| compound | symmetry | case | functional | remark | result | experimental value |
|---|---|---|---|---|---|---|
| ScInN2 | P3m1, #156 | - | PBEsol on HSE06 bands + spin-orbit coupling | - | isotropic average of the electron mobility at room temperature 621.8 cm²/(V s); mobility of electrons within the basal plane at room temperature 761.0 cm²/(V s); 300 K electron mobility along the crystallographic c-axis 343.5 cm²/(V s); mean mobility of electrons parallel to the strained plane at room temperature 761.0 cm²/(V s); μn (300 K, normal to strain plane) 343.5 cm²/(V s); 300 K hole mobility μp, avg. over crystal directions 16.62 cm²/(V s) | - |
| MgZnO2 | P3m1 | -1% biaxial strain in the (0001) plane | PBEsol on HSE06 bands + spin-orbit coupling | - | isotropic average of the electron mobility at room temperature 183.7 cm²/(V s); mean mobility of electrons parallel to the strained plane at room temperature 200.9 cm²/(V s); μn (300 K, normal to strain plane) 149.2 cm²/(V s) | - |
| diamond (carbon) | - | - | PBEsol on HSE06 bands + spin-orbit coupling | - | isotropic average of the electron mobility at room temperature 1857 cm²/(V s); 300 K hole mobility μp, avg. over crystal directions 2588 cm²/(V s) | electron mobility 1800 cm²/(V s) (295 K, Hall mobility), hole mobility 1600 cm²/(V s) (diamond, 300 K, heavy holes) |
| gallium antimonide | - | biaxially strained by +0.75% in the (110) plane | PBEsol on HSE06 bands + spin-orbit coupling | - | isotropic average of the electron mobility at room temperature 39510 cm²/(V s); mean mobility of electrons parallel to the strained plane at room temperature 39020 cm²/(V s); μn (300 K, normal to strain plane) 40490 cm²/(V s); 300 K hole mobility μp, avg. over crystal directions 1551 cm²/(V s); in-plane averaged hole mobility μh (strained plane, T = 300 K) 899.3 cm²/(V s); μp normal to the strained plane at room temperature 2856 cm²/(V s) | unstrained GaSb (F-43m): electron mobility 3000 cm²/(V s) (300 K, handbook's upper value for pure samples); unstrained GaSb (cubic, F-43m): hole mobility 1400 cm²/(V s) (300 K) |
| antifluorite lithium sulfide | Fm-3m, #225 | - | PBEsol on HSE06 bands + spin-orbit coupling | - | isotropic average of the electron mobility at room temperature 130.8 cm²/(V s); mean mobility of electrons parallel to the strained plane at room temperature 130.8 cm²/(V s); μn (300 K, normal to strain plane) 130.8 cm²/(V s) | - |
| InGaN2 | P-4m2, #115 | biaxially strained by +2% in the (110) plane | PBEsol on HSE06 bands + spin-orbit coupling | - | isotropic average of the electron mobility at room temperature 3095 cm²/(V s); mean mobility of electrons parallel to the strained plane at room temperature 2967 cm²/(V s); μn (300 K, normal to strain plane) 3350 cm²/(V s); 300 K hole mobility μp, avg. over crystal directions 221.0 cm²/(V s); in-plane averaged hole mobility μh (strained plane, T = 300 K) 122.1 cm²/(V s); μp normal to the strained plane at room temperature 418.7 cm²/(V s) | - |
| BaAlGeH | P3m1, #156 | pressurized to 8 GPa | PBEsol on HSE06 bands + spin-orbit coupling | - | isotropic average of the electron mobility at room temperature 315.7 cm²/(V s); mobility of electrons within the basal plane at room temperature 390.9 cm²/(V s); 300 K electron mobility along the crystallographic c-axis 165.3 cm²/(V s); 300 K hole mobility μp, avg. over crystal directions 335.9 cm²/(V s); basal-plane hole mobility at room temperature 422.4 cm²/(V s); c-axis hole mobility at room temperature 162.7 cm²/(V s) | - |
| BeZnSeTe | P3m1 | - | PBEsol on HSE06 bands + spin-orbit coupling | - | isotropic average of the electron mobility at room temperature 792.8 cm²/(V s); mobility of electrons within the basal plane at room temperature 780.8 cm²/(V s); 300 K electron mobility along the crystallographic c-axis 816.8 cm²/(V s); mean mobility of electrons parallel to the strained plane at room temperature 780.8 cm²/(V s); μn (300 K, normal to strain plane) 816.8 cm²/(V s); 300 K hole mobility μp, avg. over crystal directions 215.7 cm²/(V s) | - |
| AlBN2 | P-4m2, #115 | biaxially strained by +1% in the (110) plane | PBEsol on HSE06 bands + spin-orbit coupling | - | isotropic average of the electron mobility at room temperature 617.5 cm²/(V s); mean mobility of electrons parallel to the strained plane at room temperature 572.8 cm²/(V s); μn (300 K, normal to strain plane) 707.0 cm²/(V s); 300 K hole mobility μp, avg. over crystal directions 105.3 cm²/(V s); in-plane averaged hole mobility μh (strained plane, T = 300 K) 92.63 cm²/(V s); μp normal to the strained plane at room temperature 130.8 cm²/(V s) | - |
| rutile germanium dioxide | P42/mnm, #136 | - | PBEsol on HSE06 bands + spin-orbit coupling | - | isotropic average of the electron mobility at room temperature 397.6 cm²/(V s); mobility of electrons within the basal plane at room temperature 348.6 cm²/(V s); 300 K electron mobility along the crystallographic c-axis 495.5 cm²/(V s); mean mobility of electrons parallel to the strained plane at room temperature 348.6 cm²/(V s); μn (300 K, normal to strain plane) 495.5 cm²/(V s) | - |
| rocksalt strontium sulfide | Fm-3m, #225 | biaxially strained by +1.5% in the (001) plane | PBEsol on HSE06 bands + spin-orbit coupling | - | isotropic average of the electron mobility at room temperature 49.47 cm²/(V s); mean mobility of electrons parallel to the strained plane at room temperature 51.76 cm²/(V s); μn (300 K, normal to strain plane) 44.91 cm²/(V s) | - |
| ZnO | F-43m | -2.4% uniaxial strain along [110] | PBEsol on HSE06 bands + spin-orbit coupling | - | isotropic average of the electron mobility at room temperature 306.9 cm²/(V s); μe along the stress axis at room temperature 297.7 cm²/(V s); mean electron mobility transverse to the applied stress at room temperature 311.4 cm²/(V s) | ZnO (P63mc): electron mobility 190 cm²/(V s) (single crystal, 9e+16 carriers per cm³, 298 K, Hall mobility, n-type, van der Pauw) |
| zinc-blende ZnSe | F-43m | - | PBEsol on HSE06 bands + spin-orbit coupling | - | isotropic average of the electron mobility at room temperature 795.8 cm²/(V s); 300 K hole mobility μp, avg. over crystal directions 76.77 cm²/(V s) | electron mobility 540 cm²/(V s) (300 K, drift mobility, purest material), hole mobility 28 cm²/(V s) (300 K, undoped) |
| ScGaAl2N4 | P-42m, #111 | - | PBEsol on HSE06 bands + spin-orbit coupling | - | isotropic average of the electron mobility at room temperature 445.8 cm²/(V s); mobility of electrons within the basal plane at room temperature 412.6 cm²/(V s); 300 K electron mobility along the crystallographic c-axis 512.4 cm²/(V s); mean mobility of electrons parallel to the strained plane at room temperature 412.6 cm²/(V s); μn (300 K, normal to strain plane) 512.4 cm²/(V s) | - |
| aluminum nitride | - | - | PBEsol on HSE06 bands + spin-orbit coupling | - | isotropic average of the electron mobility at room temperature 808.4 cm²/(V s); mobility of electrons within the basal plane at room temperature 935.2 cm²/(V s); 300 K electron mobility along the crystallographic c-axis 554.8 cm²/(V s); mean mobility of electrons parallel to the strained plane at room temperature 935.2 cm²/(V s); μn (300 K, normal to strain plane) 554.8 cm²/(V s); 300 K hole mobility μp, avg. over crystal directions 68.80 cm²/(V s) | electron mobility 426 cm²/(V s), hole mobility 14 cm²/(V s) (wurtzite, 300 K, intrinsic) |
| B2PSb | R3m, #160 | under uniaxial strain of -1.5% in the [0001] direction | PBEsol on HSE06 bands + spin-orbit coupling | - | isotropic average of the electron mobility at room temperature 468.6 cm²/(V s); μe along the stress axis at room temperature 409.2 cm²/(V s); mean electron mobility transverse to the applied stress at room temperature 498.2 cm²/(V s) | - |
| c-boron nitride | - | - | PBEsol on HSE06 bands + spin-orbit coupling | - | isotropic average of the electron mobility at room temperature 1140 cm²/(V s); 300 K hole mobility μp, avg. over crystal directions 343.5 cm²/(V s) | electron mobility 200 cm²/(V s) (zincblende, n-type, highest achieved, donor density 6e16 cm-3), hole mobility 500 cm²/(V s) (cubic, 5e+18 carriers per cm³, Hall mobility, p-type) |
| zinc-blende CdTe | F-43m | - | PBEsol on HSE06 bands + spin-orbit coupling | - | isotropic average of the electron mobility at room temperature 1282 cm²/(V s); 300 K hole mobility μp, avg. over crystal directions 101.7 cm²/(V s) | electron mobility 1050 cm²/(V s) (zincblende, 300 K, high purity), hole mobility 100 cm²/(V s) (zinc blende, approximate) |
| MgPbSe2 | R-3m, #166 | - | PBEsol on HSE06 bands + spin-orbit coupling | - | isotropic average of the electron mobility at room temperature 81.00 cm²/(V s); mobility of electrons within the basal plane at room temperature 60.58 cm²/(V s); 300 K electron mobility along the crystallographic c-axis 121.8 cm²/(V s); 300 K hole mobility μp, avg. over crystal directions 160.4 cm²/(V s); basal-plane hole mobility at room temperature 125.9 cm²/(V s); c-axis hole mobility at room temperature 229.3 cm²/(V s) | - |
| zinc-blende ZnS | F-43m | +4.5% shear strain between [001] and [110] | PBEsol on HSE06 bands + spin-orbit coupling | - | isotropic average of the electron mobility at room temperature 450.5 cm²/(V s); 300 K hole mobility μp, avg. over crystal directions 73.12 cm²/(V s) | unstrained ZnS (sphalerite, F-43m): electron mobility 180 cm²/(V s) (298 K); unstrained ZnS (β, zincblende, F-43m): hole mobility 10 cm²/(V s) |
| B2AsSb | P-4m2, #115 | biaxially strained by +2% in the (100) plane | PBEsol on HSE06 bands + spin-orbit coupling | doubtful | isotropic average of the electron mobility at room temperature 595.4 cm²/(V s); mean mobility of electrons parallel to the strained plane at room temperature 667.2 cm²/(V s); μn (300 K, normal to strain plane) 451.8 cm²/(V s); 300 K hole mobility μp, avg. over crystal directions 3028 cm²/(V s); in-plane averaged hole mobility μh (strained plane, T = 300 K) 1818 cm²/(V s); μp normal to the strained plane at room temperature 5448 cm²/(V s) | - |
| sodium telluride | Fm-3m, #225 | under uniaxial strain of -3% in the [001] direction | PBEsol on HSE06 bands + spin-orbit coupling | - | isotropic average of the electron mobility at room temperature 133.9 cm²/(V s); μe along the stress axis at room temperature 132.9 cm²/(V s); mean electron mobility transverse to the applied stress at room temperature 134.4 cm²/(V s) | - |
| cubic boron arsenide | F-43m, #216 | - | PBEsol on HSE06 bands + spin-orbit coupling | - | isotropic average of the electron mobility at room temperature 1353 cm²/(V s); 300 K hole mobility μp, avg. over crystal directions 2124 cm²/(V s) | - |
| antifluorite lithium selenide | - | - | PBEsol on HSE06 bands + spin-orbit coupling | - | isotropic average of the electron mobility at room temperature 122.5 cm²/(V s); 300 K hole mobility μp, avg. over crystal directions 29.93 cm²/(V s) | - |
| B2NP | Amm2 | - | PBEsol on HSE06 bands + spin-orbit coupling | doubtful | isotropic average of the electron mobility at room temperature 327.8 cm²/(V s); μe along the stress axis at room temperature 369.9 cm²/(V s); mean electron mobility transverse to the applied stress at room temperature 306.7 cm²/(V s); 300 K hole mobility μp, avg. over crystal directions 937.0 cm²/(V s); μh along the stress axis at room temperature 115.9 cm²/(V s); mean hole mobility transverse to the applied stress at room temperature 1347 cm²/(V s) | - |
| YAlN2 | P3m1 | +3% biaxial strain in the (0001) plane | PBEsol on HSE06 bands + spin-orbit coupling | - | isotropic average of the electron mobility at room temperature 306.4 cm²/(V s); mean mobility of electrons parallel to the strained plane at room temperature 351.4 cm²/(V s); μn (300 K, normal to strain plane) 216.7 cm²/(V s) | - |
| GaBPSb | P3m1, #156 | - | PBEsol on HSE06 bands + spin-orbit coupling | - | isotropic average of the electron mobility at room temperature 169.0 cm²/(V s); mobility of electrons within the basal plane at room temperature 176.0 cm²/(V s); 300 K electron mobility along the crystallographic c-axis 155.1 cm²/(V s); μe along the stress axis at room temperature 155.1 cm²/(V s); mean electron mobility transverse to the applied stress at room temperature 176.0 cm²/(V s); 300 K hole mobility μp, avg. over crystal directions 1834 cm²/(V s) | - |
| AlB3N4 | P-43m | - | PBEsol on HSE06 bands + spin-orbit coupling | - | isotropic average of the electron mobility at room temperature 751.7 cm²/(V s); 300 K hole mobility μp, avg. over crystal directions 143.5 cm²/(V s) | - |
| GeSiC2 | R3m, #160 | biaxially strained by +1.6% in the (0001) plane | PBEsol on HSE06 bands + spin-orbit coupling | doubtful | isotropic average of the electron mobility at room temperature 654.8 cm²/(V s); mean mobility of electrons parallel to the strained plane at room temperature 575.7 cm²/(V s); μn (300 K, normal to strain plane) 813.0 cm²/(V s); 300 K hole mobility μp, avg. over crystal directions 318.2 cm²/(V s); in-plane averaged hole mobility μh (strained plane, T = 300 K) 448.8 cm²/(V s); μp normal to the strained plane at room temperature 56.88 cm²/(V s) | - |
| CsAu | Pm-3m | - | PBEsol on HSE06 bands + spin-orbit coupling | - | isotropic average of the electron mobility at room temperature 163.0 cm²/(V s); mean mobility of electrons parallel to the strained plane at room temperature 163.0 cm²/(V s); μn (300 K, normal to strain plane) 163.0 cm²/(V s); 300 K hole mobility μp, avg. over crystal directions 377.6 cm²/(V s); in-plane averaged hole mobility μh (strained plane, T = 300 K) 377.6 cm²/(V s); μp normal to the strained plane at room temperature 377.6 cm²/(V s) | - |
| rock-salt CaSe | Fm-3m | -1.2% biaxial strain in the (001) plane | PBEsol on HSE06 bands + spin-orbit coupling | - | isotropic average of the electron mobility at room temperature 82.02 cm²/(V s); mean mobility of electrons parallel to the strained plane at room temperature 81.03 cm²/(V s); μn (300 K, normal to strain plane) 83.98 cm²/(V s); 300 K hole mobility μp, avg. over crystal directions 49.37 cm²/(V s); in-plane averaged hole mobility μh (strained plane, T = 300 K) 51.82 cm²/(V s); μp normal to the strained plane at room temperature 44.48 cm²/(V s) | - |
| wurtzite InN | P63mc | +3% biaxial strain in the (0001) plane | PBEsol on HSE06 bands + spin-orbit coupling | - | isotropic average of the electron mobility at room temperature 5277 cm²/(V s); mean mobility of electrons parallel to the strained plane at room temperature 5823 cm²/(V s); μn (300 K, normal to strain plane) 4183 cm²/(V s); 300 K hole mobility μp, avg. over crystal directions 83.63 cm²/(V s); in-plane averaged hole mobility μh (strained plane, T = 300 K) 49.01 cm²/(V s); μp normal to the strained plane at room temperature 152.9 cm²/(V s) | unstrained InN (P63mc): electron mobility 3300 cm²/(V s); unstrained InN (wurtzite, P63mc): hole mobility 30 cm²/(V s) (300 K) |